First-principles data

Within PET-MAD-S 1.6+D3(BJ) (machine-learned potential), trigonal In4Te2SeS (P3m1, trigonal) (ε_biax = +1.5% in the (0001) plane) is found to have an E_strain of 3.092 meV per atom and an average in-plane stress (tensile positive) of 1.028 GPa.

wurtzite gallium antimonide (under biaxial strain of +1% in the (0001) plane, other dimensions fixed) was studied in PET-OMAD-S+D3(BJ) (machine-learned potential), where its E_strain equals 2.257 meV per atom and its average in-plane stress (tensile positive) equals 1.268 GPa.

Within PET-OMAD-S (machine-learned potential), trigonal Ta4WZrC6 (P3m1, trigonal) is found to have a ΔEf of -0.6 eV/atom.

fluorite-type magnesium hydride was studied in MS2, where its calculated Eg equals 0.0 eV.

Within DFT-LDA, cubic BaLaZr2O6 (Fm-3m, cubic) is found to have a vL (polycrystal) of 6.282 km/s, a polycrystalline transverse sound velocity of 2.977 km/s and a Debye temperature from elastic constants of 413.7 K.

tetragonal LiSbO2 (P4mm, tetragonal) (uniaxial strain ε = -0.8% along [110]) was studied in DFT-LDA, where its E_strain equals 0.443 meV per atom and its σ_uniaxial (tensile > 0) equals -1.467 GPa.

Within r2SCAN meta-GGA, monoclinic HfSi5Ge6 (C2, monoclinic) is found to have a volume per atom of 23 Å³ per atom.

Within DFT (PBE), tetragonal Zr2Ge2TeO (P4mm, tetragonal) is found to have a ΔEf of -1.0 eV/atom.

Within DFT (PBE), hexagonal Mn2SeTe (P-6m2, hexagonal) (ε_biax = -0.5% in the (11-20) plane) is found to have a net magnetization of 0.0 μB/atom.

Within DFT (PBEsol), tetragonal Zr3TiO8 (I-42m, tetragonal) (ε_biax = -2% in the (110) plane) is found to have an E_strain of 4.206 meV per atom and an average in-plane stress (tensile positive) of -3.387 GPa.

Within DFT (PBEsol), HfSnGeSiO8 (Pmmm) is found to have a calculated Eg of 1.4 eV.

orthorhombic Fe4WTeO12 (Cmmm, orthorhombic) was studied in DFT (PBEsol), where its density of states within about 0.4 eV of the Fermi energy equals 0.477 states/eV per atom, its spin polarisation of the electronic states near the Fermi level equals -59.65 % and its maximum local spin moment equals 0.966 μB.

Within DFT (PBEsol), a two-dimensional crystal of Hf3VSe8 (strained -1.6% along both in-plane axes) (remark: doubtful) is found to have an E_strain of 5.056 meV per atom and a mean in-plane 2D stress (positive = tensile) of -1.397 N/m.

Within DFT (PBE), rhombohedral Mg2SnGeO6 (R3, rhombohedral) (uniaxial strain ε = +2% along [11-20]) is found to have an E_strain of 3.212 meV per atom and a σ_uniaxial (tensile > 0) of 4.862 GPa.

monoclinic FeTi2S4 (C2/m, monoclinic) was studied in SevenNet-0 (machine-learned potential), where its volume per atom equals 16 Å³ per atom.

Within DFT (PBEsol), orthorhombic SiSn (Imm2, orthorhombic) (ε_biax = +2.4% in the (001) plane) is found to have a distance from Sn to its farthest first-shell neighbor of 2.775 angstrom and a strain along the (001) plane normal of -2.195 %.

rhombohedral ScInGa2O6 (R3, rhombohedral) (ε_biax = -0.5% in the (0001) plane) was studied in DFT-LDA, where its E_strain equals 0.777 meV per atom and its average in-plane stress (tensile positive) equals -2.090 GPa.

14H-silicon carbide (uniaxial strain ε = -1.6% along [1-100]) was studied in DFT (PBEsol), where its volume per atom equals 10 Å³ per atom. When unstrained SiC (P3m1) is measured, the volume is 10.35 Å³/atom (diffraction).

triclinic Pb4AsTe2Br (P-1, triclinic) (P-1 atomic arrangement) was studied in PET-OMAD-S (machine-learned potential), where its bulk modulus equals 36 GPa.

NaCl-type hafnium monoboride was studied in vdW-DF-cx, where its density of states within about 0.2 eV of the Fermi energy equals 0.540 states/eV per atom and its avg. Fermi velocity vF equals 6.896 10⁵ m/s.

Within r2SCAN meta-GGA, scheelite-type potassium pertechnetate (I41/a, tetragonal) (at 3 GPa) is found to have a volume per atom of 15 Å³ per atom. In experiments on KTcO4 (I41/a) at ambient pressure, the volume is 16.99 Å³/atom (diffraction).

In3Al2BN6 (P31m) (+1% uniaxial strain along [0001]) was studied in DFT (PBE), where its E_strain equals 1.178 meV per atom and its σ_uniaxial (tensile > 0) equals 3.188 GPa.

Within DFT (PBE), monoclinic In2AsPO8 (C2, monoclinic) is found to have a mean bond length between the In site and its 4 nearest neighbours of 2.139 angstrom.

monoclinic Al4HfGeSi2O14 (Cm, monoclinic) was studied in MACE-MPA-0 (machine-learned potential), where its lowest q = 0 optical phonon frequency ν_opt (minus sign if imaginary) equals -84.46 cm⁻¹.